Calculated properties

| crystal | space group | case | functional | remark | result | experiment |
|---|---|---|---|---|---|---|
| Cu$_{2}$SO | - | sheet | PBE+D2 | doubtful: the average over energy may be far from the value at the Fermi level itself, and can even change the other way | D(E) averaged from about 0.4 eV below to about 0.4 eV above E$_{F}$ 0.447 states/eV per atom | - |
| Ni$_{3}$Co$_{4}$Mn | P$\bar{4}$m2, No. 115 | - | PBEsol | - | D(E) averaged from about 0.4 eV below to about 0.4 eV above E$_{F}$ 1.255 states/eV per atom; degree of spin polarisation around E$_{F}$ -26.86 %; maximum site-projected spin moment 2.668 μ_B | - |
| Al2Cu | P-3m1 | neutral Al-on-Cu antisite, 27-atom cell | PBE | - | D(E) averaged from about 0.4 eV below to about 0.4 eV above E$_{F}$ 0.263 states/eV per atom | - |
| zinc silicon diarsenide | R3m, No. 160 | Ga$_\text{Zn}$, 14.3% Ga | r2SCAN | - | D(E) averaged from about 0.4 eV below to about 0.4 eV above E$_{F}$ 0.146 states/eV per atom | - |
| Heusler InAg$_{2}$Li | Fm$\bar{3}$m, No. 225 | neutral Va$_\text{Li}$, 32-atom cell | r2SCAN | doubtful | D(E) averaged from about 0.4 eV below to about 0.4 eV above E$_{F}$ 0.295 states/eV per atom | - |
| InScGa$_{2}$N$_{4}$ | Pmmm, No. 47 | - | SCAN | - | D(E) averaged from about 0.4 eV below to about 0.4 eV above E$_{F}$ 0.043 states/eV per atom | - |
| Sn$_{6}$Mn$_{6}$Mg | P6/mmm, No. 191 | - | LDA | - | D(E) averaged from about 0.4 eV below to about 0.4 eV above E$_{F}$ 0.778 states/eV per atom; degree of spin polarisation around E$_{F}$ -22.69 %; maximum site-projected spin moment 2.477 μ_B | ordered moment 2.29 μB (single crystal, for Mn, 5 K, single-crystal neutron diffraction) |
| Co$_{3}$Nb$_{2}$Ta | P4/mmm, No. 123 | - | r2SCAN+rVV10 | - | D(E) averaged from about 0.4 eV below to about 0.4 eV above E$_{F}$ 0.466 states/eV per atom; degree of spin polarisation around E$_{F}$ 39.93 %; maximum site-projected spin moment 1.713 μ_B | - |
| Li | Fm-3m | - | PBEsol | - | D(E) averaged from about 0.4 eV below to about 0.4 eV above E$_{F}$ 0.511 states/eV per atom; direction-averaged Drude plasma frequency 6.625 eV; direction-averaged ρλ 9.425 10⁻¹⁶ Ω m² | Li (Im-3m): plasma energy 6.4 eV (Drude fit to optical data) |
| Li$_{4}$Au$_{2}$SiSn | R3m, No. 160 | neutral Va$_\text{Sn}$, 32-atom cell | PBE | - | D(E) averaged from about 0.4 eV below to about 0.4 eV above E$_{F}$ 0.271 states/eV per atom | - |
| NiCo$_{3}$Si$_{8}$ | Pm$\bar{3}$m, No. 221 | Sb$_\text{Si}$, 1 in 16 | SCAN | - | D(E) averaged from about 0.4 eV below to about 0.4 eV above E$_{F}$ 0.211 states/eV per atom | - |
| 211 MAX phase AlZr$_{2}$C | - | neutral Va$_\text{Al}$, 32-atom cell | LDA | - | D(E) averaged from about 0.4 eV below to about 0.4 eV above E$_{F}$ 0.471 states/eV per atom | - |
| Zr$_{4}$Hf$_{3}$N$_{7}$ | P$\bar{1}$, No. 2 | O$_\text{N}$ (next to 6 Zr), 1 in 14 | r2SCAN+D3(BJ)-ATM | - | D(E) averaged from about 0.4 eV below to about 0.4 eV above E$_{F}$ 0.306 states/eV per atom | - |
| Pt$_{2}$MoSi$_{3}$ | Pmc2$_{1}$, No. 26 | - | PBE | - | D(E) averaged from about 0.4 eV below to about 0.4 eV above E$_{F}$ 0.215 states/eV per atom | - |
| Mo3ReS5Te3 | Cm | - | rev-vdW-DF2 | doubtful | D(E) averaged from about 0.4 eV below to about 0.4 eV above E$_{F}$ 0.316 states/eV per atom | - |
| NiRuGe$_{4}$ | R$\bar{3}$m, No. 166 | neutral Ru$_\text{Ni}$, 24-atom cell | r2SCAN | - | D(E) averaged from about 0.4 eV below to about 0.4 eV above E$_{F}$ 0.485 states/eV per atom | - |
| BaGa2 | P4/nmm | Cd substituting for Ga (site 2 of 2), 1 in 16 | PBE | - | D(E) averaged from about 0.4 eV below to about 0.4 eV above E$_{F}$ 0.334 states/eV per atom | - |
| NbTaC$_{2}$ | P3m1, No. 156 | Sc$_\text{Ta}$, 1 in 9 | revPBE | - | D(E) averaged from about 0.4 eV below to about 0.4 eV above E$_{F}$ 0.710 states/eV per atom | - |
| Zr$_{2}$S$_{3}$Te | P3m1, No. 156 | neutral Va$_\text{S}$ (site 1 of 3), 24-atom cell | PBE+D3(BJ) | - | D(E) averaged from about 0.4 eV below to about 0.4 eV above E$_{F}$ 0.454 states/eV per atom | - |
| Bi$_{2}$ZnSr$_{2}$ | Ibam, No. 72 | - | LDA | - | D(E) averaged from about 0.4 eV below to about 0.4 eV above E$_{F}$ 0.139 states/eV per atom | - |
| CuO | P42/mmc | Cl substituting for O, 1 in 16 | PBE+U | - | D(E) averaged from about 0.4 eV below to about 0.4 eV above E$_{F}$ 0.517 states/eV per atom | - |
| Pt$_{2}$SnSe$_{6}$ | P$\bar{3}$m1, No. 164 | neutral O$_\text{i}$, 36-atom cell | LAK | - | D(E) averaged from about 0.4 eV below to about 0.4 eV above E$_{F}$ 0.076 states/eV per atom | - |
| Cu2Sb | P4/nmm | Pb substituting for Sb, 1 in 8 | r2SCAN | - | D(E) averaged from about 0.4 eV below to about 0.4 eV above E$_{F}$ 0.286 states/eV per atom | - |
| FePd3Cu3Al | P-4m2 | Ga substituting for Cu (next to 4 Al, 4 Cu and 4 Pd), 8.33% Ga | WC | - | D(E) averaged from about 0.4 eV below to about 0.4 eV above E$_{F}$ 0.610 states/eV per atom; degree of spin polarisation around E$_{F}$ -53.83 %; total spin magnetic moment of the cell 14.2 μ_B; maximum site-projected spin moment 3.228 μ_B | - |
| A15 Nb3Pb | Pm-3n | neutral Pb-on-Nb antisite, 32-atom cell | PBE | - | D(E) averaged from about 0.4 eV below to about 0.4 eV above E$_{F}$ 0.836 states/eV per atom | - |
| SnCd$_{6}$Sb | P4/mmm, No. 123 | - | PBE+D3(BJ) | - | D(E) averaged from about 0.4 eV below to about 0.4 eV above E$_{F}$ 0.398 states/eV per atom | - |
| delta′-niobium(III) nitride | - | Ta$_\text{Nb}$, 25% Ta | PBE | - | D(E) averaged from about 0.4 eV below to about 0.4 eV above E$_{F}$ 0.198 states/eV per atom | - |
| Ti2AlC MAX phase | P63/mmc | Zn substituting for Al, 12.5% Zn | PBE | - | D(E) averaged from about 0.4 eV below to about 0.4 eV above E$_{F}$ 0.445 states/eV per atom | - |
| B$_{4}$N$_{3}$P | Cm, No. 8 | - | GFN1-xTB (tight binding) | - | D(E) averaged from about 0.4 eV below to about 0.4 eV above E$_{F}$ 0.153 states/eV per atom | - |
| Au2Mg | I4/mmm | Zn substituting for Mg, 20% Zn | AM05 | - | D(E) averaged from about 0.4 eV below to about 0.4 eV above E$_{F}$ 0.291 states/eV per atom | - |
| MoW$_{3}$Si$_{8}$ | P2/m, No. 10 | In$_\text{Si}$ (site 1 of 4), 6.25% In | r2SCAN | doubtful | D(E) averaged from about 0.4 eV below to about 0.4 eV above E$_{F}$ 0.171 states/eV per atom | - |
| B2 FeCo | - | - | revPBE | doubtful | D(E) averaged from about 0.4 eV below to about 0.4 eV above E$_{F}$ 0.587 states/eV per atom; degree of spin polarisation around E$_{F}$ -49.75 % | - |